Calculations on Y$_3$ReB$_7$ (space group Cmcm) with PET-OMat-S (machine-learned potential) yield a V/N of 11.9 Å3/atom. When Y3ReB7 (Cmcm) is measured, the volume is 11.98 Å³/atom (diffraction).
Calculations on luzonite-type In$_3$GaAs$_4$ (space group P-43m) with LDA yield a V/N of 26.1 Å3/atom.
With PBE, we obtain for BaMgTe$_2$O$_7$ (space group Ama2) (uniaxial [100] strain of -1.5%) a V/N of 14.6 Å3/atom. Experiment gives unstrained BaMgTe2O7 (Ama2) a volume of 14.04 Å³/atom (296 K, diffraction).
Calculations on InGa$_2$Al$_3$N$_6$ (space group Cm) (under 16 GPa pressure) with PBE yield a V/N of 10.9 Å3/atom.
Calculations on InGaS$_2$ (space group P-6m2) with PBE+D3 yield a V/N of 24.3 Å3/atom.
With PET-MAD-S 1.6 (machine-learned potential), we obtain for Ag3VO4 (space group C2/c) (+1.5% biaxial strain in the (001) plane) a V/N of 14.7 Å3/atom. In experiments on unstrained Ag3VO4 (C2/c), the volume is 14.58 Å³/atom (100 K, diffraction).
With MACE-MPA-0 (machine-learned potential), we obtain for NaMnF$_3$ (space group Pm-3m) (remark: not the ground state) a V/N of 14.9 Å3/atom. Experiment gives NaMnF3 (Pnma) a volume of 12.76 Å³/atom (diffraction).
With PBE, we obtain for VTaCSi (space group R3m) (biaxially strained by +1.2% in the (0001) plane) a V/N of 13.1 Å3/atom.